## Y3AlN4 (space group Pm-3m)
DFT (PBEsol) results
calculated band gap: 0.00 eV

## Co4ZnPb (space group P-6m2)
DFT (PBE) results
density of states within about 0.2 eV of the Fermi level: 1.581 states/eV per atom
spin polarisation near the Fermi level: -67.68 %
largest spin moment on one atom: 1.665 μB

## TiWAs2 (space group Imm2)
DFT (PBEsol) results
lowest optical phonon at the zone centre (negative if imaginary): 139.7 cm⁻¹

## SiSn (space group Pm-3m)
PET-OMat-S (machine-learned potential) results
volume: 21.5 Å³/atom

## NaCl-type lutetium monobismuthide
PBEsol+D3(BJ) results
volume: 27.6 Å³/atom

## gadolinium scandium oxide (GdScO3) (space group Pmm2)
DFT (PBE) results
mean electron mass: 0.71 m_e

## Sr2ZrRuO6 (space group C2/m), +0.75% uniaxial strain along [100]
MACE-MPA-0 (machine-learned potential) results
volume: 13.5 Å³/atom

## ruthenium metal (Ru) (space group Fm-3m)
rev-vdW-DF2 results
density of states within about 0.2 eV of the Fermi level: 1.080 states/eV per atom
mean Fermi velocity: 6.825 10⁵ m/s
shear modulus (Hill average): 187.8 GPa
Young's modulus (Hill average): 472.8 GPa
elastic constant C11: 491.8 GPa
elastic constant C12: 243.7 GPa
experiment: Ru (P63/mmc): Young's modulus 430 GPa; Ru (hcp, P63/mmc): shear modulus 173 GPa

## Sc5AlN6 (space group C2/m)
DFT (PBEsol) results
remark: doubtful: it includes the strain energy of another functional's geometry
energy of formation: -1.92 eV/atom

## PtNiGeSi (space group Pm), +2.4% biaxial strain in the (001) plane, other dimensions held
DFT (PBE) results
mean distance to the nearest neighbour: 2.410 Å
shortest distance from Pt to its first shell of neighbours: 2.454 Å
longest distance from Pt to its first shell of neighbours: 3.028 Å

## LaNi2Ge2 (space group I4/mmm), +0.5% uniaxial strain along [001]
DFT (PBE) results
density of states within about 0.2 eV of the Fermi level: 0.796 states/eV per atom

## cristobalite-type germanium oxide (space group P4_12_12), +2% biaxial strain in the (001) plane
MACE-MPA-0 (machine-learned potential) results
volume: 16.6 Å³/atom
experiment: unstrained GeO2 (P42/mnm): volume 9.21 Å³/atom (diffraction)

## WSTe (space group Pm)
PBE0@PBE results
calculated band gap: 1.65 eV

## CrCoCuGa (space group P4mm), at 12 GPa
DFT (PBEsol) results
density of states within about 0.4 eV of the Fermi level: 0.780 states/eV per atom
largest spin moment on one atom: 2.884 μB

## tetragonal perovskite barium titanium oxide, +1% biaxial strain in the (001) plane
TPSS results
calculated band gap: 2.04 eV
experiment: unstrained BaTiO3 (perovskite, P4mm): band gap 3.3 eV (approximate)

## Ge8SSe7 (space group Cm), +2.4% biaxial strain in the (001) plane
HSE06@PBE results
calculated smallest direct gap: 1.571 eV

## inverse perovskite Sc3InN
WC results
density of states within about 0.2 eV of the Fermi level: 0.462 states/eV per atom

## Ag4S3 (space group R-3m)
r2SCAN meta-GGA results
remark: doubtful: it includes the strain energy of another functional's geometry
energy of formation: 0.01 eV/atom

## Au4In7Bi (space group Amm2), +1.6% biaxial strain in the (100) plane
RPBE results
remark: doubtful
energy relative to the unstrained cell: 3.125 meV/atom

## TiMoCN (space group R3m)
DFT (PBE) results
density of states within about 0.2 eV of the Fermi level: 0.397 states/eV per atom
mean Fermi velocity: 5.171 10⁵ m/s

## Hg5S3Se2 (space group R3m)
MACE-MPA-0 (machine-learned potential) results
energy of formation: -0.16 eV/atom

## aluminium antimonide (AlSb), -3.6% biaxial strain in the (001) plane
DFT (PBE) results
remark: without LO-TO splitting
top optical phonon: 322 cm-1
experiment: unstrained AlSb (F-43m): highest zone-centre phonon 319 cm⁻¹ (infrared reststrahlen reflectivity)

## ScNi2 (space group Fd-3m)
DFT (PBEsol) results
density of states within about 0.2 eV of the Fermi level: 0.779 states/eV per atom

## Ga4SbAs3 (space group P-43m), on the lattice of In4SbAs3
r2SCAN meta-GGA results
longitudinal speed of sound in a polycrystal: 3.607 km/s
transverse speed of sound in a polycrystal: 2.542 km/s
elastic Debye temperature: 263.7 K

## InGaN2 (space group P3m1), P3m1 order with 12% unlike pairs
SCAN results
remark: doubtful: it includes the strain energy of another functional's geometry
energy relative to the P3m1 order with 25% unlike pairs: -0.093 meV/atom

## Hf2ZrNbO8 (space group Amm2)
SevenNet-l3i5 (machine-learned potential) results
shear modulus (Hill average): 43.74 GPa
Young's modulus (Hill average): 120.7 GPa
Poisson's ratio (Hill average): 0.380
longitudinal speed of sound in a polycrystal: 5.268 km/s
transverse speed of sound in a polycrystal: 2.320 km/s
elastic Debye temperature: 346.5 K

## lithium fluoride (LiF), +0.5% uniaxial strain along [001]
DFT (PBE) results
energy relative to the unstrained cell: 0.017 meV/atom
uniaxial stress, positive in tension: 0.425 GPa

## bcc palladium
r2SCAN meta-GGA results
volume: 15.2 Å³/atom
experiment: Pd (Fm-3m): volume 14.75 Å³/atom (diffraction)

## LiHS (space group Ama2), +2.25% shear strain between [001] and [010]
GW (G0W0 from PBE) results
calculated smallest direct gap: 5.774 eV

## KLuAg8Sb4 (space group C2/m), at 6 GPa
DFT (PBE) results
volume: 20.8 Å³/atom

## Al2NP (space group P3m1)
DFT (PBE) results
density: 2.691 g/cm³
mean distance to the nearest neighbour: 2.037 Å
lattice constant a: 3.487 Å
lattice constant c: 5.799 Å
mean distance from the Al site to its first shell of neighbours: 2.030 Å

## NbWV2S8 (space group P-6m2), spins ferromagnetic
rSCAN results
density of states within about 0.4 eV of the Fermi level: 0.271 states/eV per atom
spin polarisation near the Fermi level: -7.45 %
largest spin moment on one atom: 0.993 μB